Simulation summary

- monoclinic Li5CuO4 (C2/m), biaxially strained by -0.5% in the (100) plane: HSE mean atomic volume 9.3 Å³ per atom
- tetragonal silver aluminum ditelluride (I-42d), biaxially strained by +0.8% in the (110) plane: r²SCAN mean atomic volume 31.0 Å³ per atom; vs observed: unstrained AgAlTe2 (I-42d): volume = 29.31 Å³/atom (diffraction)
- tetragonal MgRu2Ge2 (I4/mmm): GGA-PBEsol mean atomic volume 16.8 Å³ per atom
- hexagonal Hf2Zr3TiN6 (P-62m): r²SCAN mean atomic volume 11.5 Å³ per atom
- orthorhombic SrMgAl4 (Cmmm): HSE mean atomic volume 22.4 Å³ per atom
- anatase-type zirconium(IV) oxide: rigid-ion Morse (force field) mean atomic volume 14.2 Å³ per atom; vs observed: ZrO2 (P21/c): volume = 11.74 Å³/atom (diffraction)
- tetragonal Sc2TiGeC (P4/mmm): r²SCAN mean atomic volume 16.3 Å³ per atom
- half-Heusler TiPtSn: PET-OMAD-S (machine-learned potential) mean atomic volume 19.4 Å³ per atom; vs observed: volume = 19.48 Å³/atom (diffraction)
- trigonal Hf2TiPt9 (P-3m1), biaxially strained by -0.75% in the (0001) plane: GGA-PBEsol mean atomic volume 15.4 Å³ per atom
- Ba2ZnIn (P4/mmm): WC mean atomic volume 34.4 Å³ per atom
- K3LuV2O8 (P-3m1): r²SCAN mean atomic volume 15.9 Å³ per atom; vs observed: volume = 16.07 Å³/atom (293 K, diffraction)
- monoclinic caesium nitrite (Cm): HSE mean atomic volume 25.4 Å³ per atom
- cubic Ag2P (Fm-3m): HISS mean atomic volume 18.5 Å³ per atom
- Ba3Au2Cd2As4 (P-3m1): r²SCAN mean atomic volume 27.6 Å³ per atom
- Ni3Al (I4/mmm): OFR2 mean atomic volume 10.9 Å³ per atom
- rhombohedral Pd3In (R-3m): DFT-LDA mean atomic volume 15.3 Å³ per atom